{"compound": "rhombohedral antimony", "space_group": "R-3m", "observed": "volume = 30.14 Å³/atom (diffraction)", "method": "PBEsol", "volume [Å³ per atom]": 29.8}
{"compound": "calcium cyanamide", "space_group": "R-3m", "observed": "volume = 14.54 Å³/atom (diffraction)", "method": "PET-OMAD-S (machine-learned potential)", "volume [Å³ per atom]": 14.3}
{"compound": "rock salt tantalum carbide", "system": "under an applied pressure of 10 GPa", "observed": "TaC (Fm-3m) at ambient pressure: volume = 11.04 Å³/atom (diffraction)", "method": "PBEsol", "volume [Å³ per atom]": 10.6}
{"compound": "InAl2N3", "space_group": "I-4m2", "method": "PET-OMAD-S (machine-learned potential)", "shear modulus (Hill average) [GPa]": 83.20, "Young's modulus (Hill average) [GPa]": 215.0, "elastic constant C11 [GPa]": 312.6, "elastic constant C12 [GPa]": 65.88, "elastic constant C13 [GPa]": 142.7, "elastic constant C33 [GPa]": 225.5}
{"compound": "AlBN2", "space_group": "P-4m2", "system": "under +1.5% shear between [001] and [100]", "method": "TPSS", "remark": "doubtful", "hole mass (harmonic mean over directions) [m_e]": 0.899}
{"compound": "PtHfSi", "space_group": "F-43m", "method": "PBEsol", "remark": "without LO-TO splitting", "top optical phonon [cm⁻¹]": 263}
{"compound": "AgAl3", "space_group": "P4/mmm", "system": "in the Ru3Ag lattice", "method": "MACE-MPA-0 (machine-learned potential)", "elastic constant C44 [GPa]": 33.42, "Poisson's ratio (Hill average)": 0.390, "longitudinal speed of sound in a polycrystal [km/s]": 6.535, "transverse speed of sound in a polycrystal [km/s]": 2.771, "elastic Debye temperature [K]": 379.8}
{"compound": "zinc blende indium antimonide", "space_group": "F-43m", "system": "under an applied pressure of 2 GPa", "observed": "InSb (F-43m) at ambient pressure: volume = 33.98 Å³/atom (diffraction)", "method": "PBEsol", "volume [Å³ per atom]": 33.2}